DFT results

| Compound | Space group | System | expt. | Theory | Result |
|---|---|---|---|---|---|
| D019 WCo3 | P63/mmc | -1% uniaxial strain along [0001] | - | LDA+SOC | calculated band gap 0.00 eV |
| Ba2Zn2AsSbF2 | P4mm | -0.5% uniaxial strain along [100] | - | PET-MAD-S 1.6 (machine-learned potential) | volume 22.7 Å³/atom |
| lead tetroxide (Pb3O4) | Pbam | -1.5% biaxial strain in the (100) plane | unstrained Pb3O4 (P42/mbc): static permittivity 17.8 | r²SCAN | static dielectric constant 21.9 |
| VRuAuZn | F-43m | - | - | HSE06 | volume 14.7 Å³/atom |
| barium triselenide (BaSe3) | C2/m | - | BaSe3 (P-421m): band gap 1.6 eV (powder, optical absorption edge) | mBEEF | calculated band gap 0.00 eV |
| Ir2Rh | Immm | - | - | BEEF-vdW | volume 14.5 Å³/atom |
| aluminum antimonate (AlSbO4) | P21 | - | - | r²SCAN | formation energy -2.02 eV/atom |
| InGaSTe | P-3m1 | - | - | HSE06+D3(BJ) | volume 26.7 Å³/atom |
| MgAg2SiTe4 | I-42m | -1% biaxial strain in the (100) plane | - | B1WC | calculated smallest direct gap 1.411 eV |
| Nb2CuCS2 | P3m1 | at 5 GPa | - | r²SCAN | volume 14.3 Å³/atom |
| Cs2H2FBr3 | Fmm2 | - | - | r²SCAN | volume 32.4 Å³/atom |
| TiIrCu | Cmcm | - | - | AM05 | density of states within about 0.2 eV of the Fermi level 0.404 states/eV per atom |